Simulation summary

PBEsol gives AuCu5Sn6 in C2/m (+1.5% uniaxial strain along [100]) a cell volume per atom of 19.1 Å3/atom.

optB86b-vdW predicts that Pb3SSe2 in P-3m1 has a cell volume per atom of 28.2 Å3/atom.

SevenNet-l3i5 (machine-learned potential) gives the copper nickel oxide CuNi₂O₃ in C2/m (-0.8% [001] uniaxial strain) a cell volume per atom of 9.4 Å3/atom.

PET-OMat-S+D3(BJ) (machine-learned potential) gives the yttrium indium nitride Y₃InN₄ in R-3m ((0001)-plane biaxial strain: +1.2%) a cell volume per atom of 14.2 Å3/atom.

In the lab, CdAl2S4 (I-4) shows a volume of 22.82 Å³/atom (diffraction). PBEsol predicts that defect chalcopyrite CdAl2S4 in I-4 has a cell volume per atom of 22.1 Å3/atom.

PBE predicts that SiGe in P3m1 (at 2 GPa) has a cell volume per atom of 21.5 Å3/atom.

SevenNet-0 (machine-learned potential) gives the hafnium vanadium titanium oxide HfVTi₂O₈ in Cmm2 a cell volume per atom of 11.2 Å3/atom.

MACE-MPA-0 (machine-learned potential) gives Li6FeCl8 in Fm-3m a cell volume per atom of 18.5 Å3/atom.